Crystal & Space group & System & Functional & Remark & Result & measured \\
\hline
wurtzite MgTe & - & - & r²SCAN+rVV10 & - & mass density 3.77 g/cc; decomposition energy (negative if stable) -493 meV atom⁻¹; energy of cohesion 3.19 eV per atom & density = 3.81 g/cm³ (β, wurtzite); MgTe (phase not stated): cohesive energy = 132 kcal/mol (four-coordinate structure) \\
Cd$_2$AgF$_5$ & Cmcm & - & r²SCAN0, of the electrons alone, at long wavelengths & - & birefringence 0.009; refraction index 1.509 & - \\
Ti$_2$Si & I4/mcm & wavelength: 633, thickness: 10 & DFT (PBEsol) & - & smallest principal plasma frequency ħω_p 2.61 eV; principal plasma energy ratio ħω_p,mid/ħω_p,max 0.66; reflectance R at λ = 633 nm 55 %; negative of the ratio of the real to the imaginary part of the permittivity at 633 nm 0.00; CIELAB lightness 78; a* (CIE 1976 L*a*b*) 3 & - \\
Cu3Nb7O19 & P63/m & - & r²SCAN+rVV10 & - & V/N 12 Å3/atom & - \\
Ni$_2$CoP$_2$O$_8$ & P2$_1$/c & - & r²SCAN+U & without LO-TO splitting & highest-frequency Γ mode without LO–TO splitting 1132 1/cm & - \\
AlCdSbSe & R3m & - & derived from AMSET without the carriers' screening of phonons (r²SCAN's bands fitted to HSE06's, with spin-orbit coupling), and from the phonons' Boltzmann equation (r²SCAN+rVV10) & - & figure of merit zT at 600 K and optimal electron doping, with κ$_l$ scaled from its 300 K value 0.098 & - \\
ZrSi$_2$ & Cmcm & - & r2SCAN meta-GGA & - & mass density 4.87 g/cc; decomposition energy (negative if stable) -4 meV atom⁻¹; energy of cohesion 5.67 eV per atom; electronic density of states at the Fermi level N(E$_F$) 0.21 per eV per atom & density = 4.7 g/cm³ \\
TiCo4Al3 & I4/mmm & - & r2SCAN meta-GGA & - & V/N 12 Å3/atom & - \\
Cd4Al6O12Te & I-43m & - & a fit to the RPA's screening (on r²SCAN's bands) & - & inverse screening radius 1.27 Å⁻¹ & - \\
Cd$_8$Ag$_3$Ba$_3$(031) & Immm & - & r2SCAN meta-GGA & perhaps lowered by a distortion & specific surface energy 0.6 J/m² & - \\
Cs4Au7Sn2 & R-3m & - & r2SCAN meta-GGA & - & mass density 8.67 g/cc; decomposition energy (negative if stable) -45 meV atom⁻¹; energy of cohesion 2.96 eV per atom; electronic density of states at the Fermi level N(E$_F$) 0.23 per eV per atom & - \\
GaGeO$_3$ & P$\bar{3}$1m & - & r2SCAN meta-GGA & - & κ$_{lat}$ along the a axis at 300 K from the phonon Boltzmann equation in r2SCAN 30.10 W/(m K); κ$_L$ along b at 300 K (r2SCAN, phonon BTE) 30.10 W/(m K); c-axis lattice thermal conductivity at 300 K from the Boltzmann transport equation with r2SCAN 20.20 W/(m K); r2SCAN BTE mean free path Λ$_{50}$ at 50% thermal conductivity accumulation at 300 K 186.1 nm; κ$_L$ (avg., isotopically pure, 300 K, r2SCAN-BTE) 27.34 W/(m K); four-phonon scattering fraction for heat-carrying modes at 300 K from the Boltzmann transport equation with r2SCAN 2.8 % & - \\
Tl2MnCl4 & I4/mmm & - & r²SCAN+rVV10 & - & V/N 27 Å3/atom & - \\
Sn$_2$GaLiSe$_6$ & Cc & - & HSEsol & - & ε$_s$ 9 & - \\
ZnSnAsP & I212121 & - & Boltzmann equation in r²SCAN & - & fraction of the phonon thermal conductivity carried by interband tunneling at 300 K (r2SCAN BTE) 0.39 %; κ$_L$,max/κ$_L$,min at 300 K (r2SCAN, BTE) 1.10; 300 K lattice thermal conductivity (LTC) in the lowest-κ direction from r2SCAN Boltzmann transport calculations 22.66 W/(m K); average phonon linewidth-to-frequency ratio at 300 K from the Boltzmann transport equation with r2SCAN 0.86 %; r2SCAN BTE lattice thermal conductivity at 300 K, averaged over x, y and z 23.91 W/(m K) & ZnSnAsP (alloy, I-42d): thermal conductivity = 2.3 W/(m K) (300 K, flash thermal diffusivity) \\
heazlewoodite-type Ni$_3$Se$_2$ & - & - & r2SCAN meta-GGA & - & majority-minus-minority spin polarisation of the current 0.00 %; ħω_p (minimum over directions) 3.27 eV; largest principal plasma frequency 3.28 eV; ρλ figure of merit 18.3 10⁻¹⁶ Ω m²; best-axis ρλ product 18.2 10⁻¹⁶ Ω m²; resistivity × electron MFP, worst axis 18.4 10⁻¹⁶ Ω m² & - \\